First-principles data

When V2O5 (Pmmn) is measured, the volume is 12.91 Å³/atom (diffraction). Calculations on α-V2O5 (Pmmn) with DFT (PBEsol) yield a volume of 13 Å³/atom. Calculations on Cu2AuAg6Sn3 (C2/m) with DFT (r2SCAN) yield a volume of 18 Å³/atom. Calculations on NbTiCAs (P63mc, No. 186) with HSE12+SOC yield a volume of 13 Å³/atom. Calculations on SnPbGe2 (Pmc21) (+0.8% biaxial strain in the (001) plane) with PET-OMAD-S (machine-learned potential) yield a volume of 30 Å³/atom. With hybrid DFT (HSE06), we obtain for AlCdCuS3 (Cm, No. 8) a volume of 21 Å³/atom. Calculations on CuPd3 (Pmmm, No. 47) with hybrid DFT (HSE06) yield a volume of 14 Å³/atom. With r2SCAN+D3(BJ)-ATM, we obtain for double perovskite TaScBa2O6 a volume of 14 Å³/atom. Calculations on AuHSe (Aem2, No. 39) with r2SCAN+D3(BJ) yield a volume of 20 Å³/atom. As measured, unstrained W (Im-3m) has a volume of 15.85 Å³/atom (298 K, diffraction). With WC, we obtain for bcc W (+2.25% [110] uniaxial strain) a volume of 16 Å³/atom. With DFT (r2SCAN), we obtain for delafossite CoPdO2 (-0.8% biaxial strain parallel to (10-10)) a volume of 10 Å³/atom. With SevenNet-l3i5 (machine-learned potential), we obtain for W2HfC2 (Immm, No. 71) a volume of 13 Å³/atom. Calculations on InSc2YN4 (Pmmm, No. 47) with PET-OMAD-S (machine-learned potential) yield a volume of 12 Å³/atom. With HISS, we obtain for RhRu2 (I4/mmm, No. 139) a volume of 13 Å³/atom. Calculations on GeSi5 (I-4m2, No. 119) (-1.6% [001] uniaxial strain) with DFT (PBEsol) yield a volume of 20 Å³/atom. With N12, we obtain for SrCaBi2O6 (R3) a volume of 15 Å³/atom. With hybrid DFT (HSE06), we obtain for Ca2Bi3 (C2/m) a volume of 32 Å³/atom. With DFT (PBEsol), we obtain for Lu2C (P-3m1, No. 164) a volume of 20 Å³/atom. With MACE-MPA-0 (machine-learned potential), we obtain for TiPt6Pd (P4/mmm) (+2% biaxial strain in the (001) plane) a volume of 16 Å³/atom. With SevenNet-l3i5 (machine-learned potential), we obtain for IrMo3Zr2 (R-3m, No. 166) a volume of 18 Å³/atom. With DFT (PBEsol), we obtain for Mg2CdZnSe4 (P-4m2) a volume of 26 Å³/atom. With r2SCAN+D3(BJ)-ATM, we obtain for AuTi3N (Pm-3m, No. 221) a volume of 14 Å³/atom. With DFT (r2SCAN), we obtain for Al2Co (Fm-3m, No. 225) a volume of 15 Å³/atom. Calculations on InCuSiTe4 (I-4, No. 82) with SevenNet-0 (machine-learned potential) yield a volume of 32 Å³/atom. With DFT (PBEsol), we obtain for In4S2TeSe3 (P1, No. 1) a volume of 29 Å³/atom. Calculations on Ag2HgSiO4 (I-42m) with hybrid DFT (HSE06) yield a volume of 15 Å³/atom. With AM05, we obtain for Pb2TlCsCl6 (R3, No. 146) a volume of 35 Å³/atom. With PET-OMat-S (machine-learned potential), we obtain for Sn2Pb3CdSe6 (Pm, No. 6) (pressure: 3 GPa) a volume of 27 Å³/atom. With PET-OMAD-S+D3(BJ) (machine-learned potential), we obtain for ordered Mg0.2Cd0.8O (I-4, No. 82) a volume of 15 Å³/atom. Calculations on WVZr (P4/nmm, No. 129) with AM05 yield a volume of 17 Å³/atom. With MS-PBEl, we obtain for WV3Si2C2 (P3m1, No. 156) a volume of 12 Å³/atom. Calculations on Ba2P (I4/mmm, No. 139) with r2SCAN+SOC yield a volume of 36 Å³/atom. Calculations on IrAgK2Cl6 (P-3m1, No. 164) with DFT (r2SCAN) yield a volume of 28 Å³/atom.